formula & symmetry & system & method & remark & result & experiment \\
\hline
Ge3Si3N8 & P-6, #174 & neutral lithium at an interstitial site (Li_{i}), 28-atom cell & GGA-PBEsol & - & largest displacement of a host atom 0.218 angstrom & - \\
Li2HCl & R-3m, #166 & - & PET-MAD-S 1.6 (machine-learned potential) & - & formation energy per atom -1.2 eV per atom & - \\
ilmenite NiTiO3 & R-3 & - & r²SCAN & - & cell length a 5.025 angstrom; lattice constant c 13.73 angstrom & a = 5.032, c = 13.792 Å (ilmenite) \\
YCu3Te3 & R-3 & neutral Cu vacancy, 28-atom cell, from the pure elements & PET-OMat-S (machine-learned potential) & - & formation energy -0.2 eV & - \\
zinc-blende CuCl & F-43m & (110) surface, 11.5 Å film & HSE & doubtful: the cells may differ in a second way, such as a distortion that only some of them made, so their differences needn't come from the stated change & calculated electronic band gap 3.1 eV & bulk CuCl (F-43m): band gap 3.4 eV \\
WAl5 & P6_322, #182 & neutral tungsten monovacancy (V_{W}), 36-atom cell & LDA & - & D(E) averaged from about 0.4 eV below to about 0.4 eV above EF 0.271 states/eV per atom & - \\
cesium hydrogen difluoride & - & (100)-oriented film, about 9 Å thick (on the ordered crystal's own axes), with Br for the outermost F & revPBE & - & VBM depth below vacuum 6.2 eV & - \\
CoFe(001) surface & Imma, #74 & 15.9 Å film & LDA & - & magnetization M 2.2 Bohr magnetons per atom & - \\
PdNi2(10-10) surface & P-3m1, #164 & 9.1 Å film & MEAM (force field) & - & surface energy per unit area 1.6 J/m² & - \\
Sr2TiRuO6 & P4/mmm, #123 & substitutional barium impurity at the strontium site (Ba_{Sr}), 1 in 8 & LDA & - & D(E) averaged from about 0.4 eV below to about 0.4 eV above EF 0.347 states/eV per atom & - \\
Hf4CN(100) surface & Cmmm, #65 & 3.8 Å film & SevenNet-0 (machine-learned potential) & - & surface energy per unit area 2.1 J/m² & - \\
W14TaMo & I-42m, #121 & - & LDA & - & mean atomic volume 16 Å³/atom & - \\
PtCdPb & F-43m, #216 & - & GGA-PBE & doubtful: it includes the strain energy of another functional's geometry & formation energy per atom -0.2 eV per atom & - \\
Ta3NbC2N2 & I4/mmm, #139 & - & r²SCAN & - & D(E) averaged from about 0.4 eV below to about 0.4 eV above EF 0.368 states/eV per atom; mixing enthalpy with respect to P4/mmm Nb2CN and P4/mmm Ta2CN 3.738 meV per atom & - \\
TaAg4W3 & Im-3m, #229 & - & PET-OMat-S (machine-learned potential) & - & C11 80.34 GPa; C12 240.6 GPa; C44 119.0 GPa; highest phonon frequency at q = 0 for the cell used in the calculation 193.1 cm^-1 & - \\
alpha-germanium monosulfide & - & two-dimensional crystal, 2 layers & PBE0@PBE & - & electron affinity (EA) 2.9 eV & GeS (Pnma): electron affinity 4.11 eV (photoemission ionisation energy minus band gap) \\
HfW(110) surface & Pm-3m, #221 & 11.6 Å film & GGA-PBE & - & workfunction 4.3 eV & - \\
LaRu2As2(100) surface & I4/mmm, #139 & 8.4 Å film & GGA-PBEsol & - & surface energy per unit area 1.5 J/m² & - \\
PtPdSi(100) surface & C2/m, #12 & 13.1 Å film & optB88-vdW & doubtful: it includes the strain energy of another functional's geometry & surface energy per unit area 1.4 J/m² & - \\
SnGe3SeSTe2 & Pm, #6 & - & HSE & doubtful: it includes the strain energy of another functional's geometry & mixing enthalpy with respect to Pm SnGe3Se2Te2 and Pm SnGe3S2Te2 -4.201 meV per atom & - \\
Ta5NbW6 & Cm, #8 & - & GGA-PBE & - & mean Nb–neighbor distance (8 nearest neighbors) 2.811 angstrom; mean Ta–neighbor distance (8 nearest neighbors) 2.820 angstrom & - \\
hafnium orthosilicate & F-43m, #216 & neutral hafnium monovacancy (V_{Hf}), 24-atom cell & AM05 & - & total spin magnetic moment of the cell 4 Bohr magnetons; maximum site-projected spin moment 0.832 Bohr magnetons & - \\
cubic strontium fluoride(111) surface & Fm-3m, #225 & 10.1 Å film & GGA-PBEsol & - & electron affinity (EA) 1.4 eV & - \\
HfZr5N6 & C2/m & (100) surface, 6.9 Å film & GGA-PBE & doubtful: the k-mesh, or the interpolation on it, may be too coarse & D(E) averaged from about 0.2 eV below to about 0.2 eV above EF 0.329 states/eV per atom & - \\
MgCdIn4O8 & F-43m, #216 & - & r²SCAN & doubtful & hole effective mass mh* harmonically averaged over directions 8.583 m0 & - \\
Hg3STe2 & P3m1 & Cd substituting for Hg (next to 4 Te), 1 in 12 & PET-OMat-S (machine-learned potential) & - & substitution energy E_sub -0.6 eV & - \\
zinc-blende AlAs & F-43m & neutral As vacancy, 54-atom cell & SCAN & doubtful: the moment doesn't fit the electron count, so bands are partly filled on this k-mesh & calculated max. energy gap near EF 0.836 eV; calculated energy gap between occupied and unoccupied states 0.000 eV & undoped AlAs (F-43m): band gap 2.2 eV (298 K) \\
SnGe(10-10) surface & P-3m1, #164 & 3.7 Å film, hydrogen-capped & rev-vdW-DF2 & doubtful: it includes the strain energy of another functional's geometry & surface energy γ relative to the bulk crystal and gas-phase H2 0.406 J/m² & - \\
hcp cadmium metal(0001) surface & - & 5.6 Å film & GGA-PBEsol & - & nearest-neighbor distance averaged over all atoms 2.939 angstrom; slab thickness between the outermost nuclei 2.728 angstrom; min. internuclear distance 2.939 angstrom & - \\
MgCdZn2Si2O8 & C2 & - & LDA & doubtful: it includes the strain energy of another functional's geometry & formation energy per atom -2.5 eV per atom & - \\
PbFCl-type SrFI & - & two-dimensional crystal, 1 layer & PBE+D3 & - & electron affinity (EA) 2.1 eV & - \\
WVS4 & Pmmn & - & optB88-vdW & - & D(E) averaged from about 0.4 eV below to about 0.4 eV above EF 0.453 states/eV per atom & - \\